Simulation summary

Formula; Space group; System; Theory; Remark; Result; measured
L12 Al3Sc; Pm-3m; -; GGA-PBEsol; -; "near-Fermi-level density of states (DOS, window half-width ≈ 0.4 eV) 0.326 states/eV per atom; Voigt–Reuss–Hill shear modulus 75.97 GPa; polycrystalline Young's modulus (Hill) 178.8 GPa; elastic stiffness constant C11 190.8 GPa; elastic stiffness constant C12 42.94 GPa; elastic stiffness constant C44 77.35 GPa"; shear modulus 68 GPa (L1_2, 298 K), Young's modulus 164.2 GPa (polycrystal, ultrasonic pulse echo)
AgRh3; Pm-3m; -; GGA-PBE; doubtful; "near-Fermi-level density of states (DOS, window half-width ≈ 0.4 eV) 1.565 states/eV per atom; spin polarisation near the Fermi level -10.13 %; max. atomic spin moment m_s 0.203 Bohr magnetons"; -
Ag2IrY3; P-3m1; -; revTPSS; -; near-Fermi-level density of states (DOS, window half-width ≈ 0.4 eV) 0.645 states/eV per atom; -
D022 Al3Ti; I4/mmm; -; GGA-PBE; -; near-Fermi-level density of states (DOS, window half-width ≈ 0.4 eV) 0.449 states/eV per atom; -
Al5Mo; P6322; -; r2SCAN meta-GGA; -; near-Fermi-level density of states (DOS, window half-width ≈ 0.4 eV) 0.185 states/eV per atom; -
Cd2HgLa3; P-3m1; -; TPSS; -; near-Fermi-level density of states (DOS, window half-width ≈ 0.4 eV) 1.104 states/eV per atom; -
AuSb2; Pa-3; P = 2 GPa; GGA-PBE; -; near-Fermi-level density of states (DOS, window half-width ≈ 0.4 eV) 0.417 states/eV per atom; -
ordered Ta0.25Nb0.75C; Pm-3m; -; PW91; doubtful; near-Fermi-level density of states (DOS, window half-width ≈ 0.4 eV) 0.345 states/eV per atom; -